{"formula": "alpha-PbO2-type stannic oxide", "case": "+2% biaxial strain in the (010) plane, other dimensions held", "xc": "RPBE", "theoretical smallest direct gap [eV]": 1.000, "experiment": "SnO2 (Pbcn): band gap 3.74 eV (film, optical transmission)"}
{"formula": "B3 aluminium antimonide", "case": "+1.6% biaxial strain in the (001) plane, other dimensions held", "xc": "GW (G0W0 from PBE)", "theoretical smallest direct gap [eV]": 2.029, "experiment": "unstrained AlSb (zincblende, F-43m): smallest direct gap 2.3 eV (295 K, critical point E0, electroreflectance)"}
{"formula": "rubidium lithium rhodium bromide (Rb2LiRhBr6)", "sg": "P-3m1", "xc": "LDA", "theoretical smallest direct gap [eV]": 1.356}
{"formula": "ZrO2", "sg": "P42/nmc", "xc": "GW (G0W0 from PBE)", "theoretical smallest direct gap [eV]": 5.646, "experiment": "ZrO2 (tetragonal, P42/nmc): smallest direct gap 5.87 eV (film, nanostructure, 5 nm layers in Al2O3 nanolaminate, Al2O3 absorption subtracted, optical transmission and reflection)"}